When ordered W0.75Mo0.25O3 (space group I4mm) ((110) in-plane biaxial strain of +2%, no out-of-plane cell relaxation) is calculated with DFT-r2SCAN (remark: doubtful), the hole effective mass (harmonic mean over directions) is 1.637 m_e. We ran DFT-r2SCAN on Al4CoMgO8 (space group F-43m) and found that its hole effective mass (harmonic mean over directions) is 4.187 m_e and its maximum spin magnetic moment on a single atom is 2.522 μB. We ran optB88-vdW on marcasite iron(II) disulfide and found that its hole effective mass (harmonic mean over directions) is 0.779 m_e. We ran DFT-PBEsol on WY6O12 (space group R-3) (uniaxial [0001] strain of -1%) (remark: doubtful) and found that its hole effective mass (harmonic mean over directions) is 2.107 m_e. When Ag2MnSiSSe3 (space group Cm) is calculated with DFT (LDA) (remark: doubtful), the hole effective mass (harmonic mean over directions) is 0.792 m_e. When KNaTl2Cl8 (space group I-4) (-1% uniaxial strain along [100]) is calculated with DFT-PBEsol (remark: doubtful), the hole effective mass (harmonic mean over directions) is 2.289 m_e. We ran rev-vdW-DF2 on B2S2O9 (space group C2) (+1.5% (001) biaxial strain) and found that its hole effective mass (harmonic mean over directions) is 2.692 m_e, its strain energy is 2.030 meV per atom and its average of the two in-plane principal stresses (tension taken as positive) is 2.416 GPa. When orthorhombic GeS (space group Pnma) is calculated with optB88-vdW, the hole effective mass (harmonic mean over directions) is 1.103 m_e. In experiments on it, the hole mass is 2.44 m_e (orthorhombic layered, along c, 77 K, ARPES). We ran DFT-r2SCAN on ordered Hg0.2Mg0.8S (space group I-4) (+4.5% [110] uniaxial strain, lateral dimensions fixed) and found that its hole effective mass (harmonic mean over directions) is 0.803 m_e, its strain energy is 12.09 meV per atom and its uniaxial tensile stress (negative in compression) is 3.693 GPa. When AlGaSe2 (space group Cm) is calculated with r2SCAN+D3(BJ), the hole effective mass (harmonic mean over directions) is 0.404 m_e. We ran vdW-DF2 on ordered Al0.5Ga0.5Te (space group Cm) and found that its hole effective mass (harmonic mean over directions) is 0.299 m_e. When In3Sc2BN6 (space group P3m1) is calculated with DFT-r2SCAN (remark: doubtful), the hole effective mass (harmonic mean over directions) is 1.402 m_e. When tungsten(VI) oxide (space group P-421m) (uniaxial [001] strain of -2.4%) is calculated with DFT-r2SCAN (remark: doubtful: the cell's symmetry or starting geometry may have kept it from a lower structure), the hole effective mass (harmonic mean over directions) is 1.687 m_e, the strain energy is 5.907 meV per atom and the uniaxial tensile stress (negative in compression) is 3.712 GPa. When Zn4O3S (space group I-42m) (uniaxial [110] strain of +1.6%) is calculated with DFT-PBEsol, the hole effective mass (harmonic mean over directions) is 0.343 m_e, the strain energy is 1.041 meV per atom and the uniaxial tensile stress (negative in compression) is 1.613 GPa. When Ge2N2O (space group Cmc21) (uniaxial [010] strain of +1%) is calculated with DFT (LDA) (remark: doubtful), the hole effective mass (harmonic mean over directions) is 1.860 m_e. We ran vdW-DF2 on C14H26NiO6 (space group P-1) (remark: doubtful) and found that its hole effective mass (harmonic mean over directions) is 7.672 m_e.